Relaxed structures from a DFT study of interstitial Co in TeO2 (P41212)

They can include metastable forms and reference structures, such as a clean host or a free molecule. Learned potentials proposed many of the starting structures, and made any amorphous part.

A periodic cell (CoO32Te16, charge -3), relaxed in DD-RSH-CAM with forces of up to 0.19 eV/Å left:
49
Lattice="-9.6885 0 0 0 -9.6885 0 -4.8443 -4.8443 7.7035" pbc="T T T"
Te -9.383 -4.71 0.006
Te -4.638 -4.569 0.012
Te -4.795 -9.463 0.179
O -3.074 -5.932 0.483
O -7.816 -1.217 0.494
O -7.961 -5.857 0.805
O -3.387 -0.933 0.856
O -4.307 -8.204 1.441
O -9.044 -3.478 1.369
O -4.014 -3.518 1.394
O -8.604 -8.413 1.6
Te -2.525 -7.058 1.835
Te -7.46 -2.285 1.929
Te -2.543 -2.185 2.044
Te -7.348 -7.12 2.077
O -10.636 -5.841 2.239
O -5.899 -5.205 2.344
O -6.064 -10.448 2.467
O -11.171 -10.382 2.855
O -3.418 -6.243 3.24
O -8.57 -11.389 3.279
O -3.771 -11.58 3.413
O -8.259 -6.595 3.579
Te -9.962 -4.881 3.712
O -11.361 -3.674 3.654
Te -5.053 -9.975 3.931
Te -4.929 -5.04 3.858
Te -9.824 -9.766 3.962
O -6.687 -8.874 4.445
O -11.334 -8.412 4.426
O -6.797 -3.789 4.519
O -5.475 -6.663 4.584
O -10.457 -6.011 5.137
O -5.558 -11.15 5.261
O -10.115 -10.736 5.455
Te -6.986 -7.465 5.65
Te -7.349 -12.247 5.735
Te -11.851 -7.294 5.792
O -12.593 -4.587 5.846
Te -12.351 -12.404 5.962
O -8.708 -13.634 6.404
O -13.022 -9.081 6.407
O -8.325 -8.856 6.396
O -5.767 -7.981 6.953
O -10.687 -7.801 7.149
O -6.368 -12.78 7.273
Te -5.631 -4.952 7.34
O -11.266 -12.914 7.488
Co -13.02 -13.958 7.644

A periodic cell (CoO32Te16, charge -3, net moment 2 μB), relaxed in DD-RSH-CAM with forces of up to 0.19 eV/Å left:
49
Lattice="-9.6885 0 0 0 -9.6885 0 -4.8443 -4.8443 7.7035" pbc="T T T"
Te -4.571 -4.603 0.017
Te -4.882 -9.36 0.261
O -3.07 -6.026 0.496
O -7.627 -1.41 0.49
O -8.054 -5.906 0.627
O -3.541 -0.814 1.127
O -9.048 -3.526 1.367
O -4.392 -8.107 1.543
O -4.051 -3.55 1.47
O -8.779 -8.346 1.573
Te -2.571 -7.094 1.905
Te -7.481 -7.074 1.971
Te -7.408 -2.376 2.011
Te -2.606 -2.18 2.019
O -10.737 -5.729 2.22
O -5.975 -5.2 2.242
O -6.1 -10.56 2.556
O -11.205 -10.48 3.035
O -8.621 -11.371 3.223
O -3.447 -6.217 3.272
O -8.451 -6.395 3.417
O -3.787 -11.667 3.465
Te -9.895 -4.911 3.678
O -11.46 -3.631 3.666
Te -5.023 -5.032 3.782
Te -9.75 -9.728 3.872
Te -4.994 -10.086 3.964
O -11.275 -8.329 4.375
O -5.621 -6.677 4.401
O -6.651 -8.967 4.5
O -6.842 -3.824 4.547
O -10.519 -5.859 5.149
O -5.48 -11.205 5.347
Te -11.738 -12.487 5.537
O -9.882 -10.547 5.484
Te -6.977 -7.485 5.611
Te -11.834 -7.34 5.818
O -12.953 -4.171 5.787
Te -7.255 -12.298 5.853
O -12.953 -9.023 6.393
O -8.705 -13.577 6.537
O -8.044 -8.858 6.661
O -5.599 -7.794 6.85
O -10.532 -7.84 7.034
O -6.249 -12.948 7.293
Te -5.791 -5.277 7.32
O -11.318 -12.893 7.527
Te -14.252 -9.491 7.638
Co -13.015 -14.125 7.696

A periodic cell (CoO32Te16, charge -4, net moment 1 μB), relaxed in DD-RSH-CAM with forces of up to 0.16 eV/Å left:
49
Lattice="-9.6885 0 0 0 -9.6885 0 -4.8443 -4.8443 7.7035" pbc="T T T"
Te -9.649 -4.609 0.008
Te -9.424 -9.426 0.084
O -2.921 -5.985 0.527
O -7.913 -1.101 0.563
O -8.154 -5.738 0.806
O -3.374 -1.524 0.855
O -4.207 -8.411 1.035
O -9.152 -3.326 1.257
O -8.786 -8.361 1.441
Te -7.141 -6.998 1.712
Te -2.477 -7.078 1.954
Te -7.496 -2.236 1.951
O -10.801 -10.195 2.247
O -6.11 -10.46 2.42
O -6.041 -5.333 2.391
Te -2.817 -2.44 2.404
O -10.977 -5.658 2.568
O -4.401 -3.414 2.636
O -3.795 -6.605 3.128
O -8.557 -11.34 3.343
O -3.511 -10.784 3.484
Te -9.884 -9.742 3.757
Te -5.208 -9.746 3.876
Te -5.019 -4.979 3.879
O -8.626 -6.18 4.048
Te -9.948 -4.934 4.049
O -11.495 -8.295 4.243
O -6.921 -8.664 4.251
O -11.921 -3.356 4.337
O -6.523 -3.72 4.453
O -10.718 -10.8 4.983
O -5.826 -6.396 4.999
O -5.726 -10.922 5.18
O -10.929 -5.852 5.332
Te -7.281 -7.495 5.641
Te -12.247 -11.985 5.839
Te -12.104 -7.421 5.752
Te -7.022 -12.468 5.977
O -8.562 -9.31 5.996
O -9.506 -13.313 6.093
O -13.37 -9.065 6.282
O -13.046 -4.097 6.49
O -7.352 -4.587 6.853
O -6.127 -8.144 6.978
O -10.926 -8.05 7.019
O -5.568 -12.572 7.149
Co -10.402 -12.15 7.459
Te -9.099 -4.96 7.492
Te -9.431 -9.574 7.633

A periodic cell (CoO32Te16, charge -4, net moment 3 μB), relaxed in DD-RSH-CAM with forces of up to 0.15 eV/Å left:
49
Lattice="-9.6885 0 0 0 -9.6885 0 -4.8443 -4.8443 7.7035" pbc="T T T"
Te -9.531 -9.562 0.166
O -7.813 -6 0.369
O -4.64 -8.254 0.532
O -2.952 -5.94 0.488
O -8.088 -1.208 0.677
O -3.587 -1.105 1.113
O -8.883 -3.656 1.322
O -9.033 -8.422 1.499
Te -2.506 -7.069 1.903
Te -7.474 -6.923 2.014
Te -7.452 -2.304 2.018
O -10.839 -10.385 2.407
O -10.819 -5.97 2.416
Te -2.909 -2.356 2.44
O -6.199 -10.398 2.485
O -6.118 -5.356 2.498
O -4.525 -3.321 2.607
O -3.772 -6.541 3.131
O -8.539 -11.497 3.412
O -3.57 -10.793 3.651
Te -9.835 -9.786 3.818
Te -5.223 -9.678 3.874
Te -5.005 -4.918 3.886
Te -9.874 -4.946 4.101
O -11.389 -8.347 4.218
O -11.966 -3.345 4.178
O -6.843 -8.359 4.275
O -6.528 -3.652 4.431
O -8.665 -6.185 4.754
O -10.568 -10.808 5.127
O -11.197 -5.769 5.125
O -5.848 -10.767 5.22
O -5.729 -6.198 5.203
O -9.512 -3.781 5.645
Te -12.084 -7.46 5.692
Te -7.121 -7.398 5.842
Te -12.509 -12.279 5.859
Te -6.997 -12.43 5.966
O -8.449 -9.168 6.012
O -13.186 -9.192 6.206
O -13.028 -4.335 6.614
Co -10.125 -11.861 6.792
O -7.421 -4.486 6.899
O -5.827 -8.196 7.002
O -10.832 -7.917 6.974
O -5.512 -12.637 7.051
Te -9.182 -5.003 7.353
Te -9.35 -9.367 7.64
Te -14.281 -9.628 7.651

A periodic cell (CoO32Te16, charge +5, net moment 2 μB), relaxed in DD-RSH-CAM with forces of up to 0.22 eV/Å left:
49
Lattice="-9.6885 0 0 0 -9.6885 0 -4.8443 -4.8443 7.7035" pbc="T T T"
Te -4.23 -0.021 0.003
O -2.896 -1.338 0.447
Co -7.232 -9.484 0.521
O -3.108 -6.036 0.507
O -7.98 -5.948 0.646
O -8.161 -1.343 0.618
O -8.974 -8.558 1.205
O -4.151 -3.63 1.346
O -3.724 -8.565 1.419
O -9.147 -3.645 1.398
Te -2.681 -6.955 2.015
Te -7.655 -2.556 1.961
Te -2.626 -2.352 2.035
O -6.285 -10.091 2.122
Te -7.363 -6.844 2.141
O -6.177 -5.381 2.544
O -11.076 -10.524 2.55
O -11.064 -5.596 2.579
O -3.964 -11.36 3.099
O -3.911 -6.522 3.306
O -8.597 -11.587 3.407
O -8.628 -6.496 3.421
Te -5.146 -9.722 3.588
Te -4.958 -4.742 3.807
Te -9.956 -9.972 3.89
Te -9.932 -5.038 4.001
O -6.617 -8.372 4.242
O -6.559 -3.563 4.182
O -11.392 -8.599 4.358
O -11.528 -3.721 4.498
O -5.77 -10.8 4.968
O -10.438 -11.047 5.374
O -10.382 -6.143 5.386
O -5.405 -5.621 5.42
Te -7.076 -12.151 5.576
Te -11.967 -7.572 5.796
Te -7.239 -7.638 5.815
Te -11.92 -12.258 5.873
O -8.424 -9.101 6.245
O -13.176 -9.109 6.324
O -8.122 -4.238 6.292
O -5.695 -12.759 6.748
O -13.072 -4.422 6.673
O -5.93 -8.108 7.028
O -10.805 -8.05 7.17
Te -5.135 -4.829 7.23
O -10.974 -13.042 7.335
Te -14.382 -9.62 7.631
Te -9.579 -9.546 7.685

A periodic cell (CoO32Te16, charge +5, net moment 6 μB), relaxed in DD-RSH-CAM with forces of up to 0.14 eV/Å left:
49
Lattice="-9.6885 0 0 0 -9.6885 0 -4.8443 -4.8443 7.7035" pbc="T T T"
Te -4.228 -0.024 0.009
Co -7.216 -9.452 0.543
O -3.098 -6.044 0.505
O -2.913 -1.333 0.459
O -8.076 -1.373 0.564
O -8.002 -5.981 0.661
O -8.848 -8.608 1.213
O -3.756 -8.558 1.431
O -9.134 -3.656 1.422
O -4.141 -3.638 1.355
Te -2.689 -6.96 2.019
Te -7.647 -2.557 1.962
Te -2.608 -2.359 2.043
O -6.243 -10.116 2.187
Te -7.334 -6.817 2.161
O -11.08 -10.512 2.537
O -6.18 -5.318 2.518
O -11.04 -5.614 2.564
O -3.923 -11.396 3.156
O -3.921 -6.495 3.295
O -8.6 -11.561 3.387
O -8.597 -6.488 3.448
Te -5.116 -9.749 3.644
Te -4.963 -4.714 3.804
Te -9.964 -9.963 3.884
Te -9.936 -5.032 3.996
O -6.565 -3.533 4.195
O -11.408 -8.585 4.348
O -6.596 -8.39 4.262
O -11.532 -3.69 4.441
O -5.742 -10.818 5.041
O -10.463 -11.036 5.356
O -10.414 -6.118 5.386
O -5.498 -5.648 5.37
Te -7.101 -12.131 5.592
Te -11.965 -12.253 5.831
Te -7.24 -7.658 5.825
Te -11.967 -7.572 5.801
O -8.402 -9.142 6.25
O -8.152 -4.246 6.282
O -13.155 -9.12 6.358
O -13.163 -4.386 6.539
O -5.791 -12.78 6.82
O -5.917 -8.096 7.037
O -10.763 -8.049 7.142
Te -5.159 -4.855 7.148
O -11.015 -13.018 7.296
Te -14.378 -9.619 7.65
Te -9.571 -9.555 7.687

A periodic cell (CoO32Te16, charge +3), relaxed in DD-RSH-CAM with forces of up to 0.10 eV/Å left:
49
Lattice="-9.6885 0 0 0 -9.6885 0 -4.8443 -4.8443 7.7035" pbc="T T T"
Co -7.224 -9.529 0.385
O -3.117 -5.987 0.522
O -2.974 -1.269 0.453
O -7.933 -5.915 0.56
O -8.091 -1.409 0.566
O -8.694 -8.722 1.077
O -3.962 -8.525 1.38
O -9.063 -3.646 1.437
O -4.149 -3.576 1.357
Te -2.594 -6.973 1.99
Te -7.408 -6.904 2.035
Te -7.586 -2.498 1.999
Te -2.647 -2.325 1.999
O -6.324 -10.122 2.145
O -11.052 -10.465 2.525
O -11.177 -5.391 2.563
O -6.245 -5.434 2.587
O -3.926 -11.336 3.128
O -8.787 -6.562 3.199
O -3.884 -6.567 3.271
O -8.601 -11.537 3.397
Te -5.152 -9.705 3.577
Te -9.94 -9.919 3.869
Te -9.946 -4.996 3.901
Te -4.971 -4.916 3.858
O -6.558 -3.58 4.248
O -6.601 -8.342 4.269
O -11.402 -8.61 4.379
O -11.465 -3.631 4.463
O -5.747 -10.795 4.964
O -10.423 -6.128 5.272
O -10.441 -10.993 5.365
O -5.484 -5.779 5.414
Te -7.046 -12.167 5.626
Te -11.926 -12.197 5.838
Te -11.938 -7.522 5.786
Te -7.173 -7.538 5.828
O -13.197 -9.06 6.32
O -8.365 -9.037 6.277
O -8.193 -4.16 6.311
O -13.025 -4.539 6.521
O -5.668 -12.733 6.834
O -10.771 -8.013 7.138
O -5.927 -8.038 7.092
O -11.033 -12.907 7.338
Te -4.99 -4.741 7.422
Te -9.183 -14.499 7.694
Te -14.346 -9.575 7.659
Te -9.504 -9.539 7.69

A periodic cell (CoO32Te16, charge +3, net moment 4 μB), relaxed in DD-RSH-CAM with forces of up to 0.16 eV/Å left:
49
Lattice="-9.6885 0 0 0 -9.6885 0 -4.8443 -4.8443 7.7035" pbc="T T T"
Co -7.215 -9.439 0.515
O -3.098 -6.002 0.512
O -7.922 -1.424 0.472
O -2.912 -1.281 0.48
O -7.97 -5.922 0.598
O -8.87 -8.703 1.184
O -4.126 -3.58 1.34
O -3.941 -8.528 1.359
O -9.061 -3.611 1.389
Te -7.547 -2.536 1.948
Te -2.57 -7.007 1.966
Te -2.623 -2.359 2.024
Te -7.405 -6.845 2.087
O -6.265 -10.129 2.192
O -11.063 -10.48 2.537
O -11.124 -5.42 2.535
O -6.192 -5.424 2.535
O -3.907 -11.373 3.157
O -8.557 -11.536 3.318
O -3.845 -6.601 3.259
O -8.705 -6.477 3.324
Te -5.114 -9.719 3.627
Te -9.951 -9.937 3.884
Te -9.98 -4.958 3.92
Te -4.95 -4.975 3.885
O -6.582 -8.346 4.238
O -6.509 -3.587 4.286
O -11.378 -8.601 4.375
O -11.581 -3.644 4.418
O -5.744 -10.792 5.013
O -10.461 -11.055 5.327
O -10.47 -6.078 5.289
O -5.56 -5.932 5.328
Te -7.099 -12.153 5.606
Te -12.015 -12.219 5.811
Te -11.939 -7.527 5.791
Te -7.131 -7.506 5.793
O -13.184 -9.089 6.311
O -8.327 -9.054 6.26
O -8.158 -4.191 6.305
O -13.229 -4.361 6.452
O -5.82 -12.621 6.963
O -10.747 -8.027 7.11
O -5.902 -8.037 7.066
O -11.069 -12.993 7.26
Te -5.073 -14.295 7.485
Te -14.372 -9.563 7.633
Te -9.466 -9.548 7.667
Te -9.122 -4.864 7.698

A periodic cell (CoO32Te16, charge +3, net moment 2 μB), relaxed in DD-RSH-CAM with forces of up to 0.15 eV/Å left:
49
Lattice="-9.6885 0 0 0 -9.6885 0 -4.8443 -4.8443 7.7035" pbc="T T T"
Co -7.22 -9.473 0.478
O -3.103 -5.981 0.506
O -2.908 -1.281 0.466
O -7.962 -5.935 0.563
O -8.086 -1.389 0.562
O -8.953 -8.647 1.269
O -4.136 -3.561 1.343
O -3.924 -8.534 1.35
O -9.053 -3.638 1.404
Te -2.571 -6.987 1.956
Te -7.566 -2.526 1.972
Te -2.633 -2.355 2.011
O -6.279 -10.123 2.129
Te -7.433 -6.882 2.056
O -11.041 -10.481 2.538
O -6.209 -5.457 2.523
O -11.151 -5.397 2.543
O -3.91 -11.338 3.127
O -3.853 -6.607 3.245
O -8.73 -6.484 3.288
O -8.566 -11.546 3.364
Te -5.13 -9.708 3.584
Te -9.922 -9.913 3.866
Te -9.974 -4.965 3.912
Te -4.974 -4.99 3.865
O -6.603 -8.358 4.23
O -6.534 -3.616 4.255
O -11.374 -8.609 4.382
O -11.56 -3.643 4.452
O -5.746 -10.808 4.947
O -10.427 -11.032 5.341
O -10.458 -6.098 5.274
O -5.531 -5.946 5.326
Te -7.07 -12.179 5.599
Te -11.939 -12.181 5.826
Te -11.94 -7.519 5.782
Te -7.117 -7.49 5.783
O -13.182 -9.084 6.303
O -8.35 -9.014 6.26
O -8.138 -4.193 6.302
O -13.137 -4.438 6.621
O -5.727 -12.655 6.879
O -10.783 -7.998 7.142
O -5.901 -8.042 7.06
O -11.019 -12.982 7.277
Te -5.068 -14.31 7.591
Te -14.364 -9.57 7.627
Te -9.472 -9.526 7.665
Te -9.126 -4.857 7.685

A periodic cell (CoO32Te16, charge +3, net moment 4 μB), relaxed in DD-RSH-CAM with forces of up to 0.15 eV/Å left:
49
Lattice="-9.6885 0 0 0 -9.6885 0 -4.8443 -4.8443 7.7035" pbc="T T T"
Co -7.228 -9.432 0.508
O -3.098 -5.995 0.51
O -7.976 -1.419 0.501
O -2.919 -1.28 0.473
O -7.967 -5.928 0.577
O -8.868 -8.684 1.2
O -4.122 -3.576 1.349
O -3.941 -8.526 1.355
O -9.06 -3.633 1.404
Te -2.571 -7.003 1.963
Te -7.559 -2.538 1.952
Te -2.623 -2.358 2.013
Te -7.4 -6.836 2.074
O -6.261 -10.133 2.182
O -11.035 -10.471 2.524
O -11.129 -5.419 2.538
O -6.186 -5.409 2.519
O -3.887 -11.357 3.156
O -3.853 -6.599 3.248
O -8.552 -11.546 3.345
O -8.695 -6.468 3.311
Te -5.119 -9.72 3.624
Te -9.936 -9.929 3.884
Te -9.979 -4.956 3.917
Te -4.953 -4.98 3.888
O -6.599 -8.373 4.238
O -6.512 -3.612 4.301
O -11.372 -8.603 4.383
O -11.579 -3.655 4.423
O -5.73 -10.814 5.004
O -10.459 -11.056 5.325
O -10.451 -6.092 5.281
O -5.566 -5.973 5.304
Te -7.093 -12.157 5.606
Te -12.001 -12.207 5.799
Te -11.933 -7.519 5.79
Te -7.12 -7.491 5.779
O -13.187 -9.081 6.308
O -8.34 -9.042 6.261
O -8.164 -4.191 6.304
O -13.231 -4.386 6.481
O -5.819 -12.62 6.97
O -10.764 -8.015 7.133
O -5.906 -8.032 7.067
O -11.065 -12.988 7.253
Te -5.075 -14.29 7.512
Te -14.375 -9.561 7.629
Te -9.465 -9.537 7.666
Te -9.129 -4.861 7.696

A periodic cell (CoO32Te16, charge +1), relaxed in DD-RSH-CAM with forces of up to 0.31 eV/Å left:
49
Lattice="-9.6885 0 0 0 -9.6885 0 -4.8443 -4.8443 7.7035" pbc="T T T"
Te -4.711 -9.478 0.045
Te -9.108 -4.878 0.068
O -7.569 -5.908 0.257
O -3.011 -5.764 0.622
O -7.987 -0.94 0.741
O -3.102 -0.751 0.75
O -9.183 -8.141 1.044
Co -6.135 -6.849 0.982
O -4.519 -8.01 1.25
O -4.125 -3.307 1.236
O -8.772 -3.575 1.364
Te -2.545 -6.978 1.921
Te -7.396 -2.233 1.941
Te -2.541 -2.155 1.862
Te -7.744 -8.105 2.349
O -5.96 -5.617 2.377
O -10.854 -10.417 2.487
O -5.96 -10.343 2.497
O -10.873 -5.68 2.517
O -3.579 -11.453 3.348
O -8.453 -11.466 3.402
O -8.498 -6.743 3.354
O -3.594 -6.53 3.375
Te -4.974 -5.039 3.794
Te -4.883 -9.916 3.925
Te -9.787 -5.143 3.935
Te -9.856 -9.95 3.964
O -6.644 -3.798 4.296
O -11.369 -8.592 4.37
O -6.437 -8.548 4.424
O -11.319 -3.829 4.426
O -5.483 -11.094 5.216
O -5.476 -6.121 5.22
O -10.448 -11.078 5.296
O -10.323 -6.229 5.311
Te -7.114 -12.321 5.644
Te -12.057 -12.367 5.683
Te -11.937 -7.49 5.748
Te -6.986 -7.411 5.809
O -13.273 -8.958 6.213
O -8.438 -8.972 6.205
O -13.296 -4.255 6.208
O -8.574 -4.067 6.294
O -6.079 -12.985 7.022
O -11.058 -12.837 7.2
O -10.887 -8.057 7.171
O -6.014 -7.944 7.232
Te -4.769 -14.401 7.573
Te -9.44 -9.409 7.675

A periodic cell (CoO32Te16, charge +1, net moment 2 μB), relaxed in DD-RSH-CAM with forces of up to 0.12 eV/Å left:
49
Lattice="-9.6885 0 0 0 -9.6885 0 -4.8443 -4.8443 7.7035" pbc="T T T"
Te -4.616 -9.512 0.004
O -7.711 -5.991 0.167
O -3.034 -5.743 0.609
O -2.996 -0.834 0.647
O -8.047 -0.994 0.771
Co -6.048 -6.756 0.979
O -9.245 -8.276 1.245
O -4.343 -8.105 1.214
O -4.144 -3.257 1.203
O -8.785 -3.63 1.335
Te -2.523 -2.201 1.832
Te -2.514 -6.962 1.89
Te -7.445 -2.304 1.942
O -5.926 -5.49 2.423
O -10.866 -10.455 2.482
O -6.039 -10.327 2.519
Te -7.752 -8.167 2.513
O -10.856 -5.618 2.484
O -3.614 -11.41 3.279
O -3.583 -6.54 3.341
O -8.503 -11.551 3.412
O -8.547 -6.8 3.439
Te -4.919 -4.991 3.844
Te -4.857 -9.93 3.867
Te -9.819 -5.1 3.937
Te -9.874 -9.997 3.962
O -6.546 -3.755 4.33
O -11.348 -8.611 4.372
O -6.521 -8.474 4.393
O -11.341 -3.84 4.405
O -5.452 -11.037 5.219
O -5.454 -6.112 5.229
O -10.456 -11.088 5.312
O -10.354 -6.192 5.311
Te -12.044 -12.41 5.727
Te -7.067 -12.306 5.682
Te -11.959 -7.482 5.714
Te -7.021 -7.313 5.794
O -13.324 -8.913 6.172
O -8.484 -8.904 6.168
O -8.474 -4.103 6.247
O -13.269 -4.26 6.321
O -6.011 -12.907 7.071
O -10.959 -12.895 7.15
O -10.938 -8.033 7.168
O -6.087 -7.884 7.234
Te -9.463 -9.355 7.644
Te -14.466 -14.429 7.652
Te -14.025 -9.731 7.694

A periodic cell (CoO32Te16, charge -1), relaxed in DD-RSH-CAM with forces of up to 0.13 eV/Å left:
49
Lattice="-9.6885 0 0 0 -9.6885 0 -4.8443 -4.8443 7.7035" pbc="T T T"
Te -4.456 -9.679 0.101
O -7.844 -5.906 0.397
O -3.077 -5.958 0.517
O -8.031 -1.291 0.469
O -2.807 -1.004 0.688
Co -7.786 -9.111 1.101
O -4.059 -3.423 1.207
O -8.935 -3.631 1.283
O -4.154 -8.416 1.4
Te -7.502 -2.405 1.833
Te -2.545 -7.014 1.944
Te -7.232 -6.9 1.893
Te -2.654 -2.26 2.068
O -6.366 -10.099 2.299
O -9.275 -9.166 2.255
O -6.163 -4.944 2.336
O -10.931 -5.527 2.466
O -4.101 -11.378 3.073
O -11.276 -10.707 3.207
O -8.498 -6.479 3.203
O -3.714 -6.461 3.23
O -8.598 -11.607 3.268
Te -5.186 -9.711 3.699
Te -9.72 -9.955 3.834
Te -9.784 -4.986 3.825
Te -5.025 -4.78 3.792
O -6.753 -8.517 4.267
O -11.204 -8.378 4.267
O -11.348 -3.811 4.445
O -6.589 -3.621 4.502
O -5.732 -6.156 4.832
O -5.712 -10.818 5.095
O -10.195 -6.106 5.243
Te -11.799 -7.361 5.668
Te -7.054 -7.385 5.705
Te -7.169 -12.118 5.767
O -3.974 -4.373 5.768
Te -11.776 -12.386 5.887
O -10.217 -11.429 5.852
O -13.094 -8.984 6.158
O -8.302 -8.98 6.312
O -8.348 -4.063 6.428
O -5.793 -7.969 6.923
O -5.923 -12.505 7.128
O -10.768 -7.95 7.088
Te -4.884 -14.187 7.372
O -11.281 -13.481 7.379
Te -14.218 -9.539 7.5
Te -9.467 -9.483 7.651

A periodic cell (CoO32Te16, charge -1, net moment 2 μB), relaxed in DD-RSH-CAM with forces of up to 0.15 eV/Å left:
49
Lattice="-9.6885 0 0 0 -9.6885 0 -4.8443 -4.8443 7.7035" pbc="T T T"
Te -4.488 -9.634 0.089
O -7.849 -5.968 0.47
O -3.02 -5.914 0.51
O -7.966 -1.365 0.461
O -2.864 -0.967 0.722
Co -7.761 -9.174 1.114
O -4.062 -3.411 1.211
O -8.944 -3.668 1.319
O -4.166 -8.341 1.352
Te -2.508 -7.003 1.923
Te -7.491 -2.456 1.86
Te -7.135 -6.796 2.046
Te -2.639 -2.249 2.067
O -9.424 -8.989 2.245
O -6.301 -10.188 2.332
O -6.196 -5.013 2.303
O -10.849 -5.554 2.457
O -8.602 -11.546 3.223
O -4.063 -11.452 3.152
O -11.311 -10.665 3.194
O -3.635 -6.415 3.231
O -8.383 -6.394 3.373
Te -5.148 -9.785 3.733
Te -9.783 -9.833 3.812
Te -4.98 -4.776 3.817
Te -9.799 -4.945 3.865
O -6.723 -8.579 4.295
O -11.236 -8.367 4.292
O -11.382 -3.742 4.398
O -6.613 -3.665 4.468
O -5.709 -6.236 4.698
O -5.687 -10.886 5.128
O -10.275 -6.067 5.259
Te -7.207 -12.148 5.72
Te -11.83 -7.373 5.718
Te -7.012 -7.412 5.71
O -4.089 -4.422 5.654
O -10.272 -11.313 5.807
Te -11.794 -12.309 5.852
O -13.052 -9.043 6.204
O -8.29 -8.96 6.301
O -8.399 -4.065 6.371
O -5.746 -8.013 6.917
O -6.01 -12.583 7.108
O -10.741 -7.951 7.087
O -11.247 -13.411 7.289
Te -5.008 -4.594 7.283
Te -14.195 -9.59 7.538
Te -9.437 -9.477 7.647

A periodic cell (CoO32Te16, charge +4, net moment 3 μB), relaxed in DD-RSH-CAM with forces of up to 0.15 eV/Å left:
49
Lattice="-9.6885 0 0 0 -9.6885 0 -4.8443 -4.8443 7.7035" pbc="T T T"
Te -4.669 -4.74 0.004
Co -7.231 -9.467 0.477
O -3.095 -5.989 0.515
O -2.918 -1.287 0.466
O -8.007 -6.003 0.628
O -8.163 -1.319 0.633
O -8.989 -8.607 1.169
O -3.93 -8.522 1.363
O -9.065 -3.639 1.421
O -4.131 -3.613 1.355
Te -2.576 -6.975 1.99
Te -7.591 -2.507 1.982
Te -2.615 -2.331 2.015
O -6.304 -10.11 2.13
Te -7.356 -6.837 2.142
O -11.105 -5.412 2.543
O -6.158 -5.382 2.507
O -11.055 -10.497 2.56
O -3.937 -11.343 3.11
O -3.867 -6.487 3.262
O -8.571 -11.561 3.408
O -8.652 -6.462 3.372
Te -5.126 -9.72 3.571
Te -4.891 -4.796 3.766
Te -9.954 -9.941 3.908
Te -9.966 -4.959 3.939
O -6.607 -8.335 4.247
O -6.557 -3.574 4.165
O -11.391 -8.636 4.403
O -11.558 -3.639 4.465
O -5.761 -10.796 4.944
O -10.459 -6.124 5.276
O -10.427 -11.041 5.383
O -5.408 -5.655 5.37
Te -7.082 -12.176 5.554
Te -7.23 -7.617 5.824
Te -11.921 -7.543 5.81
Te -11.949 -12.19 5.855
O -8.381 -9.106 6.254
O -8.129 -4.209 6.291
O -13.157 -9.105 6.359
O -13.074 -4.458 6.602
O -5.693 -12.779 6.736
O -5.916 -8.06 7.044
O -10.744 -8.017 7.153
Te -5.134 -4.851 7.196
O -11.018 -12.973 7.313
Te -14.361 -9.589 7.658
Te -9.129 -4.836 7.689

A periodic cell (CoO32Te16, charge +4, net moment 5 μB), relaxed in DD-RSH-CAM with forces of up to 0.20 eV/Å left:
49
Lattice="-9.6885 0 0 0 -9.6885 0 -4.8443 -4.8443 7.7035" pbc="T T T"
Te -4.661 -4.746 0.006
Te -4.272 -0.005 0.001
Co -7.205 -9.438 0.499
O -3.091 -6 0.513
O -2.922 -1.296 0.475
O -8.024 -6.011 0.65
O -8.061 -1.355 0.562
O -8.873 -8.633 1.183
O -3.934 -8.521 1.373
O -9.077 -3.643 1.427
O -4.13 -3.624 1.367
Te -2.578 -6.975 1.996
Te -7.593 -2.525 1.968
Te -2.601 -2.335 2.033
O -6.272 -10.118 2.191
Te -7.346 -6.822 2.162
O -11.06 -10.49 2.543
O -11.085 -5.421 2.534
O -6.159 -5.347 2.501
O -3.914 -11.366 3.148
O -3.868 -6.468 3.261
O -8.573 -11.546 3.378
O -8.631 -6.457 3.406
Te -5.106 -9.729 3.615
Te -4.893 -4.783 3.769
Te -9.964 -9.935 3.901
Te -9.972 -4.959 3.947
O -6.557 -3.549 4.17
O -6.59 -8.338 4.26
O -11.405 -8.629 4.394
O -11.57 -3.627 4.423
O -5.751 -10.797 5.002
O -10.483 -6.111 5.285
O -5.47 -5.67 5.347
O -10.447 -11.04 5.357
Te -7.103 -12.156 5.554
Te -11.986 -12.2 5.821
Te -7.236 -7.628 5.829
Te -11.928 -7.549 5.814
O -8.372 -9.13 6.254
O -8.133 -4.227 6.298
O -13.154 -9.119 6.376
O -13.148 -4.392 6.5
O -5.761 -12.769 6.777
O -5.913 -8.057 7.048
O -10.728 -8.03 7.137
Te -5.145 -4.84 7.121
O -11.047 -12.967 7.28
Te -14.371 -9.599 7.667

A periodic cell (CoO32Te16, charge +4, net moment 5 μB), relaxed in DD-RSH-CAM with forces of up to 0.20 eV/Å left:
49
Lattice="-9.6885 0 0 0 -9.6885 0 -4.8443 -4.8443 7.7035" pbc="T T T"
O -2.917 -1.313 0.439
Co -7.206 -9.422 0.539
O -3.1 -6.046 0.503
O -7.929 -1.421 0.472
O -7.985 -5.909 0.608
O -8.868 -8.697 1.191
O -4.139 -3.584 1.311
O -3.745 -8.566 1.404
O -9.101 -3.609 1.377
Te -7.595 -2.545 1.939
Te -2.667 -6.98 2
Te -2.63 -2.363 2.019
Te -7.407 -6.833 2.088
O -6.247 -10.113 2.197
O -11.077 -10.486 2.496
O -6.226 -5.384 2.541
O -11.078 -5.582 2.56
O -3.911 -11.385 3.153
O -8.603 -11.52 3.31
O -3.906 -6.607 3.282
O -8.673 -6.504 3.374
Te -5.117 -9.722 3.65
Te -9.943 -9.947 3.832
Te -5.03 -4.878 3.906
Te -9.942 -5.012 3.963
O -6.568 -8.353 4.235
O -11.4 -8.525 4.293
O -6.524 -3.545 4.287
O -11.526 -3.685 4.423
O -5.73 -10.791 5.051
O -10.477 -11.016 5.303
O -10.401 -6.075 5.375
O -5.588 -5.855 5.35
Te -7.084 -12.122 5.647
Te -11.984 -12.242 5.799
Te -11.974 -7.533 5.758
Te -7.14 -7.514 5.783
O -8.331 -9.057 6.245
O -13.167 -9.091 6.29
O -8.18 -4.188 6.278
O -13.193 -4.367 6.474
O -5.827 -12.651 6.978
O -5.888 -8.035 7.038
O -10.768 -8.043 7.088
O -11.031 -12.978 7.272
Te -5.051 -14.327 7.484
Te -14.376 -9.564 7.609
Te -9.522 -9.501 7.621
Te -9.082 -4.864 7.696
